Simulation summary

GeSb4STe6 in P-3m1
functional: LDA (VWN)
theoretical smallest direct gap: 0.233 eV

Ni2Pd2GeSi in P4/mmm
functional: GGA-PBEsol
formation energy: -0.4 eV per atom

Ti2Co2SiGe in Pmc2_1, Pmc21 order with 25% unlike pairs
functional: PET-OMat-S (machine-learned potential)
volume: 13 Å³ per atom

trilithium vanadate (Li3VO4) in P2/c, -3% uniaxial strain along [010]
functional: LDA
theoretical band gap: 2.3 eV
experiment: unstrained Li3VO4 (Pmn21): optical gap = 3.87 eV (single crystal, UV-visible transmission edge)